DFT results

- TlSrPS4 in Pnma: r2SCAN meta-GGA volume 26.2 Å³ per atom; vs experiment: volume 25.50 Å³/atom (293 K, diffraction)
- Ni2InO4 in Fd-3m, No. 227, (100)-oriented surface: r2SCAN meta-GGA work function 5.32 eV
- AgAu3S2 in R-3m, No. 166: r2SCAN meta-GGA bulk modulus 40 GPa
- gamma''-NbNi3: derived from r2SCAN, and from the RPA on the lowest face (on RPBE's orbitals, with r2SCAN's relaxation) ratio of shear modulus times atomic spacing to surface energy by the RPA 8.5
- Nb2MoB2 in P4/mbm, (100) surface: r2SCAN meta-GGA work function 4.01 eV
- Ba3Ga2O6 in C2/c, No. 15, neutral vacancy on the oxygen sublattice (VO): r2SCAN meta-GGA change of the net moment by a vacancy 0.00 μB
- K2SrNb2O7 in I4/mmm: r2SCAN+rVV10 density 4.51 g/cm³, energy above competing phases -34 meV/atom, cohesive energy 6.02 eV/atom
- double perovskite La2MgGeO6: HSE06 with spin-orbit coupling where it matters, over all directions electron effective mass 1.17 electron masses
- CaTe2O5 in P21/c, No. 14: HSE06 hybrid DFT computed band gap 4.85 eV
- CaNbB4 in P6/mmm, No. 191: DFT (PBEsol) computed band gap 0.00 eV
- ZrTi2O6 in P1, No. 1, neutral vacancy on the oxygen sublattice (VO): r2SCAN meta-GGA change of the net moment by a vacancy 1.99 μB
- Cu2CdSiS4 in Pmn21, No. 31: r2SCAN meta-GGA density 4.30 g/cm³, energy above competing phases -17 meV/atom, cohesive energy 3.80 eV/atom; vs experiment: density 4.258 g/cm³ (wurtz-stannite, 300 K, X-ray)
- NbCo6Al5 in Cmmm, No. 65: r2SCAN, from the Fermi surface mean plasma frequency 3.72 eV
- Rb2BaTa2O7 in I4/mmm: r2SCAN meta-GGA density 7.03 g/cm³, energy above competing phases -43 meV/atom, cohesive energy 6.25 eV/atom
- Sc2Cu2Si3 in Cmcm, No. 63, (010)-oriented surface: r2SCAN meta-GGA surface energy 1.46 J/m²
- Fe3AlGe in R-3m, No. 166, (0001)-oriented surface: r2SCAN meta-GGA adsorption energy of H by r2SCAN -0.873 eV, adsorption energy of CO by r2SCAN -1.78 eV, adsorption energy of H less that of CO by r2SCAN 0.91 eV
- Ge32SbSe31 in Pm-3m, No. 221: r2SCAN meta-GGA formation energy -0.12 eV per atom
- chalcopyrite magnesium germanium diphosphide: derived from HSE06, and from the study of doping limits (r2SCAN+rVV10, against HSE06's band edges) span between the two doping limits 1.53 eV
- Ni5Sb in I4/mmm, (001) surface, no spin: r2SCAN+rVV10 work function 4.97 eV
- Mg(ClO4)2·2H2O in C2/m: r2SCAN+rVV10 density 2.37 g/cm³, energy above competing phases 47 meV/atom, cohesive energy 3.27 eV/atom
- BiSbTe3 in R3m, No. 160: HSE06 hybrid DFT computed band gap 0.65 eV
- B2 HfCo, (110)-oriented surface: RPBE adsorption energy of H by RPBE -0.72 eV, adsorption energy of OH by RPBE -1.67 eV, adsorption energy of H less that of OH by RPBE 0.95 eV
- ZnSbO2Cl in P21/m, No. 11: r2SCAN+rVV10, averaged at 300 K mean hole mass 1.15 mₑ
- GaMo4S8 in F-43m: r2SCAN meta-GGA density 5.03 g/cm³, energy above competing phases -10 meV/atom, cohesive energy 4.69 eV/atom
- AlCr4S8 in F-43m: r2SCAN meta-GGA largest atomic moment 2.65 μB, magnetisation 0.53 T, size of the spin polarisation at Fermi level 100 %, lead of parallel spins over the best other order 16 meV per magnetic atom
- Cu8Sn in I4/mmm: DFT (PBEsol) shear modulus 45 GPa, Young's modulus 122 GPa
- NaCuTe in P63/mmc, No. 194: r2SCAN meta-GGA density 4.96 g/cm³, energy above competing phases 18 meV/atom, cohesive energy 3.01 eV/atom
- MgHf2N3 in Pnma, No. 62, neutral vacancy on the nitrogen sublattice (VN), N-rich: r2SCAN meta-GGA formation energy 4.31 eV
- Ti2V3C4 in C2/m, No. 12: a learned potential, Reuss's bound at 300 K, on a structure that the potential relaxed and DFT didn't Reuss bulk modulus at 300 K by a learned potential 227.0 GPa
- InGaO3 II: the study of doping limits (r2SCAN, against HSE06's band edges) n-type doping limit below the conduction-band bottom -1.60 eV, p-type doping limit above the valence-band top 1.22 eV, lower doping limit -1.60 eV
- Cu2MgGeSe4 in I-4, No. 82: r2SCAN+rVV10 bulk modulus 65 GPa
- SrTiSi2O7 in Cmcm, No. 63: r2SCAN+rVV10 computed band gap 4.26 eV